Simulation summary

## trigonal Ba3SrNb2O9 (space group P-3m1), biaxial ε∥ = +2.4%, (0001) plane
r2SCAN results
lowest Γ-point phonon frequency excluding acoustic modes (imaginary reported as negative): -91.07 cm^-1
mean electronic dielectric constant ε∞: 4.261
static refractive index n(0) averaged over directions: 2.064
birefringence (ne − no): -0.079

## GeSi4C5 (space group I-4m2)
GFN1-xTB (tight binding) results
me*: 0.42 mₑ

## rhombohedral CuO (space group R3m)
HSE06 results
volume: 11 Å3/atom
measured: CuO (C2/c): volume = 10.13 Å³/atom (diffraction)

## rhombohedral LaGaO3 (space group R-3c), +1.2% uniaxial strain along [1-100]
PBEsol results
computed smallest valence-to-conduction band gap at the same k-point: 3.751 eV
measured: unstrained LaGaO3 (orthorhombic perovskite, Pnma): band gap = 4.4 eV

## trigonal Hf5FeS6 (space group P-31m)
PBEsol results
remark: not the ground state
volume: 16 Å3/atom

## hexagonal RbAlPH (space group P63mc)
r2SCAN results
me*: 0.43 mₑ

## hexagonal RuAl4 (space group P-6m2)
r2SCAN results
density: 4.558 g/cc
average nearest-neighbour interatomic distance: 2.672 Å
unit cell dimension a: 2.865 Å
length of lattice vector c: 21.42 Å
avg. NN distance at the Ru site (12 neighbors): 2.699 Å

## W2IrCu (space group Cmmm)
BEEF-vdW results
remark: doubtful
mean carrier speed at the Fermi energy: 4.453 10⁵ m/s

## monoclinic BaCa3CdTe5 (space group Cm), same cell size and shape as BaSrCa3Te5
HSE06 results
computed smallest valence-to-conduction band gap at the same k-point: 2.210 eV

## orthorhombic W2AgRh (space group Pmm2)
mBEEF results
volume: 15 Å3/atom

## tetragonal InGa4P5 (space group I-4m2)
PBEsol results
volume: 21 Å3/atom

## trigonal BaIrPdO6 (space group P312), biaxial ε∥ = -0.8%, (0001) plane
LAK results
largest local spin magnetic moment μ_spin: 1.592 Bohr magnetons